Simulation summary

Pb5SSeTe3 (I4mm), under uniaxial strain of -1.6% in the [001] direction / PET-MAD-S 1.6 (machine-learned potential) / mean atomic volume 32.0 A^3/atom
ordered Hf0.5Ti0.5O2 (P2_1/c), under uniaxial strain of -1% in the [100] direction / PET-MAD-S 1.6 (machine-learned potential) / mean atomic volume 11.4 A^3/atom
MgCdZnO3 (Cm), +1% biaxial strain in the (001) plane / MACE-MPA-0 (machine-learned potential) / mean atomic volume 13.9 A^3/atom
SnGe3 (P63mc), -0.5% biaxial strain in the (0001) plane / r²SCAN / mean atomic volume 25.6 A^3/atom
Mn2Co3Ni3 (Pmm2) / PET-OMat-S (machine-learned potential) / mean atomic volume 11.1 A^3/atom
PbSnBr4 (R-3m) / rev-vdW-DF2 / mean atomic volume 34.7 A^3/atom
Sc3AlIn2N6 (P31m) / SevenNet-l3i5 (machine-learned potential) / mean atomic volume 14.2 A^3/atom
SnWS3Se (Ima2) / r²SCAN / mean atomic volume 24.1 A^3/atom
Sr2BiTaO6 (Pmm2) / rev-vdW-DF2 / mean atomic volume 16.8 A^3/atom
NbSiO4 (P2) / GGA-PBEsol / mean atomic volume 17.8 A^3/atom
rock-salt InN (Fm-3m), at 10 GPa / GFN1-xTB (tight binding) / mean atomic volume 13.4 A^3/atom [experiment: InN (P63mc) at ambient pressure: volume 15.39 Å³/atom (diffraction)]
Ti2MoAl (Fm-3m) / PET-OMAD-S (machine-learned potential) / mean atomic volume 15.4 A^3/atom
Al2InBi3 (P6/mmm) / PET-OMat-S (machine-learned potential) / mean atomic volume 28.3 A^3/atom
AlBAs2 (I2_12_12_1), under uniaxial strain of -3% in the [001] direction / r²SCAN / mean atomic volume 17.7 A^3/atom
CoNiSi4 (P4/mmm), under uniaxial strain of +1.5% in the [001] direction / GGA-PBE / mean atomic volume 13.0 A^3/atom
SnSi3 (P-4m2) / GFN1-xTB (tight binding) / mean atomic volume 24.1 A^3/atom
InGa4N3As2 (R3m) / GGA-PBEsol / mean atomic volume 16.4 A^3/atom
ordered Ge0.25Si0.75 (R-3m) / GGA-PBEsol / mean atomic volume 22.4 A^3/atom
Sc2PbZrO6 (Pmn2_1), under uniaxial strain of +3% in the [100] direction / MACE-MPA-0 (machine-learned potential) / mean atomic volume 13.1 A^3/atom
PtNiCu2 (C2/m), pressure: 1.5 GPa / GGA-PBE / mean atomic volume 12.6 A^3/atom
HfTa2Nb2C5 (Cm) / GGA-PBEsol / mean atomic volume 11.2 A^3/atom
Mg2AsBr (R3m), pressure: 6 GPa / PBE+D3(BJ) / mean atomic volume 23.7 A^3/atom
Hf2Zr2N3 (R3m) / DFT-LDA / mean atomic volume 13.0 A^3/atom
Fe4Co3Pt (Cmmm), -1% uniaxial strain along [010] / GGA-PBEsol / mean atomic volume 11.6 A^3/atom